First-principles data

PBE0@PBE gives RbKMg2F6 (#123) a calculated E_g^dir of 10.57 eV. HSEsol gives layered hexagonal scandium mononitride (initially wurtzite) a calculated E_g^dir of 2.213 eV. Experiment gives ScN (rock-salt, Fm-3m) a smallest direct gap of 2.1 eV. HSE03 predicts that Cs2AgYF6 (#225) has a calculated E_g^dir of 5.249 eV. GW (G0W0@PBE) predicts that SnSiO4 (#65) (+1.5% (001) biaxial strain) has a calculated E_g^dir of 3.347 eV. HSE06 predicts that CdHgS2 (#156) has a calculated E_g^dir of 1.230 eV. vdW-DF-cx predicts that Ba2ZrSnO6 (#123) has a calculated E_g^dir of 3.377 eV. Experiment gives BaZr0.5Sn0.5O3 (alloy, Pm-3m) a band gap of 4.2 eV (UV-vis diffuse reflectance at room temperature). r²SCAN predicts that PMN (Pb3MgNb2O9) (#164) has a calculated E_g^dir of 3.109 eV. Experimentally, Pb3MgNb2O9 (alloy, Pm-3m) has a band gap of 3.41 eV (spectroscopic ellipsometry). LDA (VWN) predicts that Ca2ZrTiO6 (P4/mmm) has a calculated E_g^dir of 1.878 eV. GW (G0W0@PBE) gives MgIn2H8 (P-3m1) a calculated E_g^dir of 5.666 eV. LDA gives SiGe5 (#119) a calculated E_g^dir of 0.528 eV. r²SCAN predicts that ScCuS2 (P3m1) has a calculated E_g^dir of 1.864 eV. Experimentally, it has a smallest direct gap of 2.3 eV (optical absorption). GLLB-SC predicts that Li2TaNbO6 (R3) has a calculated E_g^dir of 6.090 eV. HSE06 predicts that zinc-blende yttrium mononitride has a calculated E_g^dir of 3.274 eV. Measurements on YN (Fm-3m) find a smallest direct gap of 1.45 eV (powder, optical absorption edge). PBE0 gives In2Ga3AlP6 (#156) a calculated E_g^dir of 2.247 eV. r²SCAN gives Al3B5N8 (#25) (at p = 3 GPa) a calculated E_g^dir of 4.214 eV. PBE0@PBE gives Cd6SeTe5 (#156) a calculated E_g^dir of 1.913 eV.